Simulation summary

DFT (PBEsol) predicts that Li4NaF5 (space group #139) (lattice parameters set to Li4AgF5 values) has an average nearest-neighbour interatomic distance of 2.012 Å and an average nearest-neighbor distance at the 4-coordinate Na site of 2.221 Å.

rev-vdW-DF2 predicts that NiBNP (space group P-6m2) (+2.4% biaxial strain in the (0001) plane, other dimensions held) has an average nearest-neighbour interatomic distance of 1.861 Å, a smallest first-neighbour distance of phosphorus of 1.861 Å and a maximum distance from P to its first-shell neighbors of 1.861 Å.

DFT (PBE) predicts that FeP (space group #62) (lattice parameters set to FeAs values) has an average nearest-neighbour interatomic distance of 2.314 Å and an average nearest-neighbor distance at the 6-coordinate P site of 2.416 Å.

DFT (PBEsol) predicts that a 2D form of AgBiCl4 (uniaxially strained by +4% along a shortest lattice vector, transverse dimensions unchanged) has an average nearest-neighbour interatomic distance of 2.709 Å, a thickness d from the bottommost to the topmost atom of 3.089 Å, a smallest first-neighbour distance of bismuth of 2.680 Å and a maximum distance from Bi to its first-shell neighbors of 2.761 Å.

DFT (PBEsol) gives BaCaIrO4 (space group #107) (lattice parameters set to BaSrIrO4 values) an average nearest-neighbour interatomic distance of 2.157 Å and an average nearest-neighbor distance at the 9-coordinate Ca site of 2.650 Å.

DFT (PBEsol) gives a 2D form of TaS2 an average nearest-neighbour interatomic distance of 2.459 Å, a thickness d from the bottommost to the topmost atom of 3.115 Å, a cell length a of 3.297 Å and an average nearest-neighbor distance at the 6-coordinate Ta site of 2.459 Å.

r2SCAN meta-GGA gives ZrTiN2 (space group #166) (lattice parameters set to ZrMoN2 values) an average nearest-neighbour interatomic distance of 2.210 Å and an average nearest-neighbor distance at the 6-coordinate Ti site of 2.191 Å.

DFT (PBEsol) gives LuSi2NbO8 (space group I-4m2) (+3.6% biaxial strain in the (100) plane, other dimensions held) an average nearest-neighbour interatomic distance of 1.741 Å, a smallest first-neighbour distance of oxygen of 1.657 Å and a maximum distance from O to its first-shell neighbors of 1.676 Å.

DFT (PBE) gives InGaP2 (space group #156) (-2.25% biaxial strain in (10-10), no Poisson relaxation) an average nearest-neighbour interatomic distance of 2.402 Å, a smallest first-neighbour distance of indium of 2.489 Å and a maximum distance from In to its first-shell neighbors of 2.528 Å.

DFT (PBE) predicts that TaNbCN (space group #156) (+1% biaxial strain in (0001), no Poisson relaxation) has an average nearest-neighbour interatomic distance of 2.229 Å, a smallest first-neighbour distance of carbon of 2.218 Å and a maximum distance from C to its first-shell neighbors of 2.223 Å.

DFT (PBEsol) predicts that 4H-ZnS (strained +1.5% in shear between [11-20] and [1-100]) has an average nearest-neighbour interatomic distance of 2.317 Å, a smallest first-neighbour distance of sulfur of 2.316 Å and a maximum distance from S to its first-shell neighbors of 2.324 Å.

DFT (PBEsol) predicts that K4Ag2AsBi (space group #38) (+3% biaxial strain in (001), no Poisson relaxation) has an average nearest-neighbour interatomic distance of 3.058 Å, a smallest first-neighbour distance of silver of 2.524 Å and a maximum distance from Ag to its first-shell neighbors of 3.357 Å.

DFT (PBE) gives Ga4P2AsSb (space group #8) (strained +2.25% in shear between [100] and [010]) an average nearest-neighbour interatomic distance of 2.433 Å, a smallest first-neighbour distance of arsenic of 2.440 Å and a maximum distance from As to its first-shell neighbors of 2.512 Å.

DFT (PBEsol) predicts that Ta3Ru2 (space group #123) (+1% biaxial strain in (100), no Poisson relaxation) has an average nearest-neighbour interatomic distance of 2.754 Å, a smallest first-neighbour distance of ruthenium of 2.729 Å and a maximum distance from Ru to its first-shell neighbors of 3.308 Å.

r2SCAN meta-GGA gives HfTiO4 (space group #7) (lattice parameters set to HfZrO4 values) an average nearest-neighbour interatomic distance of 1.931 Å and an average nearest-neighbor distance at the 7-coordinate Ti site of 2.165 Å.

r2SCAN meta-GGA gives inverse perovskite Ba3PbO an average nearest-neighbour interatomic distance of 2.970 Å, a cell length a of 5.486 Å and an average nearest-neighbor distance at the 2-coordinate Ba site of 2.743 Å. Experimentally, it has a = 5.489 Å (single crystal, 295 K, single-crystal X-ray diffraction).